Calculated properties

- rhombohedral NaLaS2 (R-3m, no. 166): r2SCAN meta-GGA (remark: without LO-TO splitting) highest optical phonon frequency at Γ 248 cm⁻¹
- Zn2Si2PAs3 (C2), +3% biaxial strain in the (001) plane: GGA-PBEsol (remark: without LO-TO splitting) highest optical phonon frequency at Γ 418 cm⁻¹
- Ca5VO6 (C2/m): r2SCAN meta-GGA (remark: not the ground state; without LO-TO splitting) highest optical phonon frequency at Γ 491 cm⁻¹
- CaAg2Sn3 (P6/mmm): HSE06 hybrid DFT (remark: without LO-TO splitting) highest optical phonon frequency at Γ 181 cm⁻¹
- PbSi2 (P2/m): GGA-PBEsol (remark: without LO-TO splitting) highest optical phonon frequency at Γ 442 cm⁻¹
- rhombohedral Sn3Si4 (R-3m, no. 166): PET-MAD-S 1.6 (machine-learned potential) (remark: without LO-TO splitting) highest optical phonon frequency at Γ 460 cm⁻¹
- Cs2KRbPt2C4 (Cm), -1% biaxial strain in the (010) plane: HSE06 hybrid DFT (remark: without LO-TO splitting) highest optical phonon frequency at Γ 1920 cm⁻¹
- cubic AlN (F-43m, no. 216), [001], [110] shear strain component = +3.6%: GGA-PBEsol (remark: without LO-TO splitting) highest optical phonon frequency at Γ 660 cm⁻¹ [lab value: AlN (F-43m): highest zone-centre phonon 646 cm⁻¹ (film, infrared spectroscopic ellipsometry)]
- Na4H4TeS3 (P1): r2SCAN meta-GGA (remark: without LO-TO splitting) highest optical phonon frequency at Γ 4194 cm⁻¹
- orthorhombic LaCoRh (Imma, no. 74), using the LaIrRh cell parameters: r2SCAN meta-GGA (remark: without LO-TO splitting) highest optical phonon frequency at Γ 206 cm⁻¹
- tetragonal Lu5Co4Cu (P4/mmm, no. 123): r2SCAN meta-GGA (remark: without LO-TO splitting) highest optical phonon frequency at Γ 172 cm⁻¹
- orthorhombic Ga2In3As3Sb2 (Imm2, no. 44): PET-MAD-S 1.6 (machine-learned potential) (remark: without LO-TO splitting) highest optical phonon frequency at Γ 247 cm⁻¹
- tetragonal Cs4Na4PoTe3 (I4mm, no. 107): GGA-PBEsol (remark: without LO-TO splitting) highest optical phonon frequency at Γ 177 cm⁻¹
- chalcopyrite MgSiN2, +1.5% axial strain in the [110] direction: GGA-PBEsol (remark: without LO-TO splitting) highest optical phonon frequency at Γ 863 cm⁻¹ [lab value: unstrained MgSiN2 (wurtzite-derived orthorhombic, Pna21): highest zone-centre phonon 1026 cm⁻¹ (powder, Raman)]
- trigonal InAl3P3Sb (P3m1, no. 156), using the GaAl3P3Sb cell parameters: HSE06 hybrid DFT (remark: without LO-TO splitting) highest optical phonon frequency at Γ 486 cm⁻¹
- orthorhombic CaO2 (Immm, no. 71): GGA-PBEsol (remark: without LO-TO splitting) highest optical phonon frequency at Γ 908 cm⁻¹